crystal, space group, system, theory, remark, top zone-centre optical mode [1/cm], measured
AlAs, -, at 1 GPa, PBEsol, without LO-TO splitting, 359, "AlAs (zinc blende, F-43m) at ambient pressure: highest zone-centre phonon = 363 cm⁻¹ (Raman)"
AgLa, Pm-3m, lattice fixed to that of ScAg, r2SCAN, without LO-TO splitting, 182, -
δ′-NbN, -, "+2% (0001) biaxial strain, out-of-plane dimension fixed", r2SCAN, without LO-TO splitting, 630, -
B3 ZnO, -, at 6 GPa, PBEsol, without LO-TO splitting, 416, "ZnO (P63mc): highest zone-centre phonon = 552 cm⁻¹ (the silent B1 mode, at 10 K, by inelastic neutron scattering, on a single crystal)"
IrCu, P4/mmm, -, PBEsol, without LO-TO splitting, 252, -
hexagonal ZnS, -, [0001] axis strained uniaxially by +0.5%, PET-OMat-S (machine-learned potential), without LO-TO splitting, 319, unstrained ZnS (F-43m): highest zone-centre phonon = 277 cm⁻¹ (Raman scattering at room temperature)
SnPb2STe2, P-3m1, -, PET-OMAD-S (machine-learned potential), without LO-TO splitting, 176, -
CaSe, P6_3/mmc, -, PET-OMAD-S (machine-learned potential), without LO-TO splitting, 208, "CaSe (Fm-3m): highest zone-centre phonon = 168 cm⁻¹ (single crystal, infrared reflection)"
Ca2N, R-3m, "biaxial ε_∥ = -0.75%, (0001) plane", revPBE, without LO-TO splitting, 403, -
AlB2-type ZrB2, -, "biaxial ε_∥ = -1.6%, (11-20) plane", r2SCAN, without LO-TO splitting, 823, -
ordered Sc0.5Al0.5N, R-3m, applied [0001]–[11-20] shear of +1.12%, PBEsol, without LO-TO splitting, 682, -
CoB, Pm-3m, -, RPBE, without LO-TO splitting, 334, -
Li2CuPb, F-43m, -, PET-OMat-S (machine-learned potential), without LO-TO splitting, 338, -
NbZr2HfN4, I-4m2, -, PBEsol, without LO-TO splitting, 543, -
V3HfN4, P4/mmm, -, PBEsol, without LO-TO splitting, 671, -
ordered Hf0.5Zr0.5N, P-6m2, -, r2SCAN, without LO-TO splitting, 636, -
BaSb2O6, P-31m, -, PBEsol, without LO-TO splitting, 643, -
half-Heusler FeNbSb, -, -, PBEsol, without LO-TO splitting, 271, -
HfIr3, Pm-3m, -, revPBE, without LO-TO splitting, 174, -
β-CuPd, -, "+2% uniaxial deformation along [110], cell otherwise fixed", r2SCAN, without LO-TO splitting, 214, -
MoTiC, I4_1md, -, r2SCAN, without LO-TO splitting, 696, -
CuPtWTi, P4mm, -, PBEsol, without LO-TO splitting, 262, -
sellaite (MgF2), -, [001] axis strained uniaxially by +2%, PBEsol, without LO-TO splitting, 504, unstrained MgF2 (P42/mnm): highest zone-centre phonon = 515 cm⁻¹ (polarized Raman scattering at room temperature)
MoSTe, F-43m, -, PET-OMAD-S (machine-learned potential), without LO-TO splitting, 424, -
NbAlC2, P3m1, -, PET-OMat-S (machine-learned potential), doubtful; without LO-TO splitting, 670, -
AlNbWC, P-6m2, -, r2SCAN, without LO-TO splitting, 651, -
AlB2N2P, I-4m2, -, SevenNet-0 (machine-learned potential), doubtful: it relaxed to a cell whose proportions differ from the given one's by over 8%; without LO-TO splitting, 803, -
GaP, -, at 2 GPa, PBEsol, without LO-TO splitting, 367, "GaP (F-43m) at ambient pressure: highest zone-centre phonon = 366 cm⁻¹ (300 K, infrared reflectivity)"
Nb2HfCN2, P-3m1, -, r2SCAN, without LO-TO splitting, 655, -
Heusler AlPd2Hf, Fm-3m, -, PBEsol, without LO-TO splitting, 242, -
SnOS, P2_13, -, PBEsol, without LO-TO splitting, 517, -
ZnLiPS4, I-4, at 1.5 GPa, PBEsol, without LO-TO splitting, 552, -